Simulation summary

According to DFT (PBEsol), Hg3Zn3Se5Te in No. 156 has an elastic stiffness c33 of 103.8 GPa, an elastic stiffness c44 of 14.73 GPa and a VRH Poisson's ratio of 0.355.
According to DFT (PBE), a (100)-oriented surface of CdZn2O3 in No. 5 (film thickness 15.3 Å) has an ionization potential of 5.6 eV.
According to r2SCAN meta-GGA, a (11-20)-oriented surface of NbC (columbium carbide) in No. 194 (film thickness 6.2 Å) has an electron work function of 3.8 eV. In experiments on NbC (Fm-3m), the work function is 4.02 eV (298 K).
At the DFT (PBEsol) level, a (110)-oriented surface of ScZrGa2 in No. 47 (film thickness 7.2 Å) shows a γ_surf of 1.4 J/m^2.
At the WC level, the (110) surface of TaVRu2 in P4/mmm (10.3 Å film) shows an electron work function of 4.7 eV.
At the revPBE level, a (0001)-oriented slab of Pb (elemental lead) (t ≈ 12 Å, outermost Pb atoms replaced with In) shows an electron work function of 3.7 eV.
At the DFT (PBE) level, a (0001)-oriented surface of beta-trisilicon tetranitride in No. 176 (film thickness 4.4 Å) shows an E_vac − E_CBM of 4.7 eV. Measurements on Si3N4 (amorphous) find an electron affinity of 2.1 eV.
At the DFT (PBEsol) level, ordered Si0.5Ge2.5N4 in No. 6 (remark: doubtful) shows a formation energy per atom of -0.4 eV atom⁻¹.
According to PBE+D3(BJ), ordered Ta0.5Nb0.5Br2.5Cl1.5 in No. 1 has a G_H of 8.30 GPa, an E_Hill of 21.23 GPa, a max. Γ phonon freq. (computed cell) of 339.4 cm⁻¹ and a mixing energy relative to Nb2Br5Cl3 and Ta2Br5Cl3 in the Cm structure of -2.934 meV per atom.
At the PET-OMat-S (machine-learned potential) level, ordered Si0.25Ge0.75 in No. 115 shows a max. Γ phonon freq. (computed cell) of 384.0 cm⁻¹ and a mixing enthalpy (reference states: Si and Ge, both in space group Fd-3m) of 17.03 meV per atom.
According to DFT-LDA, a (11-20)-oriented surface of AlB2-type zirconium boride (film thickness 6.3 Å) (remark: doubtful: it includes the strain energy of another functional's geometry) has a γ_surf of 4.0 J/m^2.
At the r2SCAN meta-GGA level, a (11-20)-oriented surface of O3-NaRuO2 (film thickness 4.7 Å) shows a net spin moment of 0.2 Bohr magnetons per atom.
According to DFT (PBEsol), hafnium incorporated on the niobium sublattice in NbVO5 in No. 8 (1 in every 4 substituted) (remark: doubtful) has a total spin moment per cell of 0.332 μB and a largest local spin magnetic moment μ_spin of 0.047 μB.
At the DFT (PBEsol) level, the (11-20) surface of Si4C in R3m (7.0 Å film) shows an electron work function of 4.9 eV.
At the DFT (PBE) level, a (100)-oriented surface of AgCoGaO3 in No. 31 (film thickness 4.0 Å) shows an electron work function of 4.2 eV.
At the EAM (force field) level, the (110) surface of CoPtAuCu in Pmm2 (6.7 Å film) shows a γ_surf of 1.7 J/m^2.
According to TPSS, phosphorus incorporated on the selenium sublattice in 1T-titanium(IV) selenide in No. 164 (with 5.56% phosphorus) has a density of states within about 0.4 eV of the Fermi energy of 0.288 states/eV per atom.
According to DFT (PBEsol), Ti2HfCN2 in No. 139 has a volume of 10 Å³ per atom.
According to DFT-LDA, a sheet of H2NiO2 in P-3m1 (1 layer) has an average electron effective mass of 1.96 m0.
At the DFT (PBEsol) level, In2ScGa2AlN6 in No. 8 shows a volume of 13 Å³ per atom.
According to PET-OMat-S+D3(BJ) (machine-learned potential), a (110)-oriented surface of CuAlTe2 (copper aluminium ditelluride) in No. 122 (film thickness 4.2 Å) has a γ_surf of 0.5 J/m^2.
At the PET-OMAD-S (machine-learned potential) level, a (11-20)-oriented surface of Be2Cd2HgTe5 in No. 160 (film thickness 6.4 Å) shows a γ_surf of 0.2 J/m^2.
According to DFT (PBE), copper incorporated on the silver sublattice in Ni2AgSn in No. 166 (biaxial ε_∥ = +1.6% on (111), 25% Cu) has a lattice parameter a of 4.449 Å, a unit-cell edge length c of 10.49 Å, an average distance from the impurity site to the 8 nearest atoms of 2.581 Å and a relative change in volume per atom of -1.117 %.
According to MACE-MPA-0 (machine-learned potential), a neutral germanium vacancy (site 7 of 7) in Ge7Si5 in No. 1 (24-site supercell, μ_Si at the Si-rich limit) has a defect formation enthalpy ΔH_f of 2.1 eV.
At the DFT (PBEsol) level, a (010)-oriented surface of ordered Ga0.6Al0.4P0.8As0.2 in No. 8 (film thickness 3.9 Å) shows an E_vac − E_CBM of 3.8 eV.
According to PET-MAD-S 1.6 (machine-learned potential), MoV4Si3 in No. 140 has a G_H of 115.2 GPa, an E_Hill of 287.6 GPa, an elastic stiffness c11 of 409.2 GPa, an elastic stiffness c12 of 97.92 GPa, an elastic stiffness c13 of 89.13 GPa and an elastic stiffness c33 of 351.5 GPa.
According to DFT (PBE), Cs2TaCl6 in Fm-3m has a volume of 33 Å³ per atom. As measured, Cs2TaCl6 (Fm-3m) has a volume of 30.10 Å³/atom (200 K, diffraction).
At the mBJ level, ilmenite-type ZnSnO3 in R-3 shows a calculated E_gap of 3.0 eV. As measured, it has a band gap of 3.7 eV (powder, optical absorption).
According to r2SCAN meta-GGA, hexagonal cesium cadmium tribromide has a formation energy per atom of -1.6 eV atom⁻¹. Experiment gives it a formation enthalpy of -743 kJ/mol (powder, 298.1 K, solution calorimetry).
At the DFT (PBE) level, YSc2AlN4 in No. 12 shows a volume of 12 Å³ per atom.
According to PET-OMat-S (machine-learned potential), a neutral sulfur vacancy in a sheet of WS2 (tungsten(IV) sulfide) (36-site supercell, μ_W at the W-rich limit) has a defect formation enthalpy ΔH_f of 1.7 eV.
According to vdW-DF-C09, a neutral Li vacancy (next to 3 Ga, 4 In and 7 Li) in Li3InGa in R3m (35-atom cell) has a density of states within about 0.4 eV of the Fermi energy of 0.217 states/eV per atom.